Computed values

We ran MACE-MPA-0 (machine-learned potential) on Ti2AlO [P63/mmc] and found that its elastic stiffness constant C44 is 111.5 GPa, its Poisson's ratio (Hill) is 0.282, its longitudinal wave speed cL in a polycrystal is 7.939 km s⁻¹, its speed of sound (shear waves, polycrystal) is 4.376 km s⁻¹ and its Debye temperature (elastic) is 619.0 K.

We ran EAM (force field) on W5Ta4Cu [P4/mmm] and found that its elastic stiffness constant C44 is 116.3 GPa, its Poisson's ratio (Hill) is 0.315, its longitudinal wave speed cL in a polycrystal is 4.627 km s⁻¹, its speed of sound (shear waves, polycrystal) is 2.405 km s⁻¹ and its Debye temperature (elastic) is 316.0 K.

We ran PET-OMAD-S (machine-learned potential) on BiSnInCu3 [R3] and found that its elastic stiffness constant C44 is 1.02 GPa and its Poisson's ratio (Hill) is 0.482.

We ran SevenNet-l3i5+D3(BJ) (machine-learned potential) on SnInSe [R-3m] and found that its elastic stiffness constant C44 is 8.08 GPa and its Poisson's ratio (Hill) is 0.348.

We ran SevenNet-l3i5 (machine-learned potential) on UPS [P4/nmm] and found that its elastic stiffness constant C44 is 45.17 GPa, its Poisson's ratio (Hill) is 0.223, its longitudinal wave speed cL in a polycrystal is 4.165 km s⁻¹, its speed of sound (shear waves, polycrystal) is 2.487 km s⁻¹ and its Debye temperature (elastic) is 308.5 K. As measured, UPS (P4/nmm) has a Debye temperature of 267 K (single crystal, calorimetric, low-temperature heat capacity).

We ran LDA on B2 PdCu [Pm-3m] and found that its elastic stiffness constant C44 is 107.1 GPa and its Poisson's ratio (Hill) is 0.375.

We ran PET-OMat-S (machine-learned potential) on Sn4Co2Ag [R-3m] and found that its elastic stiffness constant C44 is 34.06 GPa, its Poisson's ratio (Hill) is 0.322, its longitudinal wave speed cL in a polycrystal is 3.882 km s⁻¹, its speed of sound (shear waves, polycrystal) is 1.990 km s⁻¹ and its Debye temperature (elastic) is 243.7 K.

We ran PET-MAD-S 1.6 (machine-learned potential) on AlSn4C2Se [P-6m2] and found that its elastic stiffness constant C44 is 35.44 GPa, its Poisson's ratio (Hill) is 0.253, its longitudinal wave speed cL in a polycrystal is 4.235 km s⁻¹, its speed of sound (shear waves, polycrystal) is 2.434 km s⁻¹ and its Debye temperature (elastic) is 302.7 K.

When RhCo3Ag [R3m] is calculated with MACE-MPA-0 (machine-learned potential), the elastic stiffness constant C44 is 58.46 GPa, the Poisson's ratio (Hill) is 0.309, the longitudinal wave speed cL in a polycrystal is 5.285 km s⁻¹, the speed of sound (shear waves, polycrystal) is 2.780 km s⁻¹ and the Debye temperature (elastic) is 390.8 K.

When IrTaBaO6 [P312] is calculated with GGA-PBEsol, the elastic stiffness constant C44 is 32.21 GPa, the highest spin moment of any atom is 1.108 μB, the Poisson's ratio (Hill) is 0.340, the longitudinal wave speed cL in a polycrystal is 4.402 km s⁻¹, the speed of sound (shear waves, polycrystal) is 2.165 km s⁻¹ and the Debye temperature (elastic) is 291.2 K.

We ran GGA-PBEsol on PbNiMgLi [F-43m] and found that its elastic stiffness constant C44 is 58.65 GPa, its Poisson's ratio (Hill) is 0.257, its longitudinal wave speed cL in a polycrystal is 3.988 km s⁻¹, its speed of sound (shear waves, polycrystal) is 2.281 km s⁻¹ and its Debye temperature (elastic) is 298.7 K.

We ran PET-OMat-S (machine-learned potential) on CuIr6Fe [P4/mmm] and found that its elastic stiffness constant C44 is 159.2 GPa, its Poisson's ratio (Hill) is 0.303, its longitudinal wave speed cL in a polycrystal is 4.936 km s⁻¹, its speed of sound (shear waves, polycrystal) is 2.624 km s⁻¹ and its Debye temperature (elastic) is 363.4 K.

When Ga3Se2S [P3m1] is calculated with PET-OMat-S+D3(BJ) (machine-learned potential), the elastic stiffness constant C44 is 9.87 GPa and the Poisson's ratio (Hill) is 0.240.

When CdFeC2O6 [R-3] is calculated with SevenNet-0 (machine-learned potential), the elastic stiffness constant C44 is 23.51 GPa, the Poisson's ratio (Hill) is 0.357, the longitudinal wave speed cL in a polycrystal is 5.340 km s⁻¹, the speed of sound (shear waves, polycrystal) is 2.520 km s⁻¹ and the Debye temperature (elastic) is 380.0 K.

When Al3Cu3SiSe8 [P-4] is calculated with PET-MAD-S 1.6 (machine-learned potential), the elastic stiffness constant C44 is 40.51 GPa, the Poisson's ratio (Hill) is 0.288, the longitudinal wave speed cL in a polycrystal is 4.482 km s⁻¹, the speed of sound (shear waves, polycrystal) is 2.446 km s⁻¹ and the Debye temperature (elastic) is 288.3 K.

When HfBa2Se4 [I4/mmm] is calculated with PET-MAD-S 1.6 (machine-learned potential), the elastic stiffness constant C44 is 18.91 GPa, the Poisson's ratio (Hill) is 0.277, the longitudinal wave speed cL in a polycrystal is 3.751 km s⁻¹, the speed of sound (shear waves, polycrystal) is 2.084 km s⁻¹ and the Debye temperature (elastic) is 219.7 K.

When Yb2H3Br [P-3m1] is calculated with SevenNet-0 (machine-learned potential), the elastic stiffness constant C44 is 30.62 GPa, the Poisson's ratio (Hill) is 0.211, the longitudinal wave speed cL in a polycrystal is 3.047 km s⁻¹, the speed of sound (shear waves, polycrystal) is 1.844 km s⁻¹ and the Debye temperature (elastic) is 246.3 K.

When Ni3CoGeSi3 [R3] is calculated with SevenNet-l3i5 (machine-learned potential), the elastic stiffness constant C44 is 39.45 GPa, the Poisson's ratio (Hill) is 0.386, the longitudinal wave speed cL in a polycrystal is 5.653 km s⁻¹, the speed of sound (shear waves, polycrystal) is 2.440 km s⁻¹ and the Debye temperature (elastic) is 360.9 K.

We ran PET-OMat-S (machine-learned potential) on Ga3ZnIr4 [R-3m] and found that its elastic stiffness constant C44 is 90.87 GPa, its Poisson's ratio (Hill) is 0.318, its longitudinal wave speed cL in a polycrystal is 4.649 km s⁻¹, its speed of sound (shear waves, polycrystal) is 2.402 km s⁻¹ and its Debye temperature (elastic) is 331.0 K.

We ran MACE-MPA-0 (machine-learned potential) on Ru2CaBa3S9 [P-3m1] and found that its elastic stiffness constant C44 is 16.38 GPa, its Poisson's ratio (Hill) is 0.392, its longitudinal wave speed cL in a polycrystal is 4.318 km s⁻¹, its speed of sound (shear waves, polycrystal) is 1.822 km s⁻¹ and its Debye temperature (elastic) is 211.6 K.

We ran Stillinger-Weber (force field) on Zn5HgS4Te2 [R3] and found that its elastic stiffness constant C44 is 28.16 GPa, its Poisson's ratio (Hill) is 0.330, its longitudinal wave speed cL in a polycrystal is 4.931 km s⁻¹, its speed of sound (shear waves, polycrystal) is 2.486 km s⁻¹ and its Debye temperature (elastic) is 288.9 K.

When RhSi2 [Fm-3m] (at the lattice parameters of RhGe2) is calculated with GGA-PBEsol, the elastic stiffness constant C44 is 32.70 GPa, the Poisson's ratio (Hill) is 0.385, the longitudinal wave speed cL in a polycrystal is 4.894 km s⁻¹, the speed of sound (shear waves, polycrystal) is 2.113 km s⁻¹ and the Debye temperature (elastic) is 277.5 K.

We ran PET-OMat-S (machine-learned potential) on Au9MnTi2 [P4/mmm] and found that its elastic stiffness constant C44 is 12.04 GPa, its Poisson's ratio (Hill) is 0.453, its longitudinal wave speed cL in a polycrystal is 2.947 km s⁻¹, its speed of sound (shear waves, polycrystal) is 0.864 km s⁻¹ and its Debye temperature (elastic) is 112.6 K.

We ran PET-OMat-S (machine-learned potential) on H4MnP3NS6 [R3] and found that its elastic stiffness constant C44 is 4.99 GPa, its Poisson's ratio (Hill) is 0.259, its longitudinal wave speed cL in a polycrystal is 3.872 km s⁻¹, its speed of sound (shear waves, polycrystal) is 2.207 km s⁻¹ and its Debye temperature (elastic) is 278.7 K.

When ZnLiAgGeTe4 [I-4] is calculated with PET-OMAD-S (machine-learned potential), the elastic stiffness constant C44 is 19.68 GPa, the Poisson's ratio (Hill) is 0.315, the longitudinal wave speed cL in a polycrystal is 3.277 km s⁻¹, the speed of sound (shear waves, polycrystal) is 1.702 km s⁻¹ and the Debye temperature (elastic) is 184.3 K.

We ran MACE-MPA-0 (machine-learned potential) on Al2Cu3Mn [P4/mmm] (remark: not the ground state) and found that its elastic stiffness constant C44 is 84.36 GPa and its Poisson's ratio (Hill) is 0.379.

We ran MACE-MPA-0 (machine-learned potential) on Y2Mg2O5 [P6_3/mmc] and found that its elastic stiffness constant C44 is 50.64 GPa, its Poisson's ratio (Hill) is 0.312, its longitudinal wave speed cL in a polycrystal is 6.912 km s⁻¹, its speed of sound (shear waves, polycrystal) is 3.613 km s⁻¹ and its Debye temperature (elastic) is 491.6 K.

When Al5ScZr12N6 [P-62m] is calculated with PET-OMat-S (machine-learned potential), the elastic stiffness constant C44 is 78.17 GPa, the Poisson's ratio (Hill) is 0.242, the longitudinal wave speed cL in a polycrystal is 6.306 km s⁻¹, the speed of sound (shear waves, polycrystal) is 3.678 km s⁻¹ and the Debye temperature (elastic) is 473.9 K.

We ran SevenNet-0 (machine-learned potential) on CaBa2S3 [P-3m1] and found that its elastic stiffness constant C44 is 29.61 GPa, its Poisson's ratio (Hill) is 0.283, its longitudinal wave speed cL in a polycrystal is 4.431 km s⁻¹, its speed of sound (shear waves, polycrystal) is 2.437 km s⁻¹ and its Debye temperature (elastic) is 260.7 K.

When SnSb2O6 [P-31m] is calculated with MACE-MPA-0 (machine-learned potential), the elastic stiffness constant C44 is 24.85 GPa, the Poisson's ratio (Hill) is 0.329, the longitudinal wave speed cL in a polycrystal is 4.996 km s⁻¹, the speed of sound (shear waves, polycrystal) is 2.522 km s⁻¹ and the Debye temperature (elastic) is 342.5 K.

When Co4Ag [I4/m] is calculated with PET-OMat-S (machine-learned potential), the elastic stiffness constant C44 is 94.88 GPa, the Poisson's ratio (Hill) is 0.334, the longitudinal wave speed cL in a polycrystal is 5.067 km s⁻¹, the speed of sound (shear waves, polycrystal) is 2.528 km s⁻¹ and the Debye temperature (elastic) is 366.2 K.

We ran PET-OMat-S (machine-learned potential) on AuPt2Te6 [P-31m] and found that its elastic stiffness constant C44 is 31.61 GPa, its Poisson's ratio (Hill) is 0.279, its longitudinal wave speed cL in a polycrystal is 3.062 km s⁻¹, its speed of sound (shear waves, polycrystal) is 1.696 km s⁻¹ and its Debye temperature (elastic) is 189.6 K.